{"formula": "Fe2PtAu3Ir2", "sg": "Pmmm", "case": "-0.8% biaxial strain in the (010) plane", "xc": "DFT-PBEsol", "atomic volume [Å³/atom]": 15}
{"formula": "Cu₆AgAuZn₄", "sg": "I4/mmm, tetragonal", "xc": "DFT-r2SCAN", "atomic volume [Å³/atom]": 13}
{"formula": "Sn₂CdS₃", "sg": "I4/mmm, tetragonal", "xc": "SCAN+rVV10", "atomic volume [Å³/atom]": 23}
{"formula": "TiCoCu", "sg": "P4/nmm, tetragonal", "xc": "EAM (force field)", "remark": "doubtful: it relaxed to a cell whose proportions differ from the given one's by over 8%", "atomic volume [Å³/atom]": 13}
{"formula": "PbGe4SiN8", "sg": "I-4", "case": "-1.6% uniaxial strain along [001]", "xc": "DFT-HSE06", "atomic volume [Å³/atom]": 12}
{"formula": "Cr2B", "sg": "I4/mcm", "measured": "volume = 9.67 Å³/atom (diffraction)", "xc": "MS-PBEl", "atomic volume [Å³/atom]": 9}
{"formula": "Ba₃Au₂Hg₂Sb₄", "sg": "P3̄m1, trigonal", "xc": "DFT-PBEsol", "atomic volume [Å³/atom]": 31}
{"formula": "TlCuF₃", "sg": "Pm3̄m, cubic", "xc": "r2SCAN+rVV10", "atomic volume [Å³/atom]": 13}
{"formula": "Li", "sg": "Fm3̄m, cubic", "measured": "volume = 21.35 Å³/atom (diffraction)", "xc": "DFT-HSE06", "atomic volume [Å³/atom]": 20}
{"formula": "TiMoCo10", "sg": "R-3", "xc": "DFT-PBEsol", "atomic volume [Å³/atom]": 11}
{"formula": "W₂MoS₂Se₂Te₂", "sg": "P3m1, trigonal", "xc": "rev-vdW-DF2", "atomic volume [Å³/atom]": 22}
{"formula": "RuB", "sg": "P-6m2", "xc": "rSCAN", "atomic volume [Å³/atom]": 10}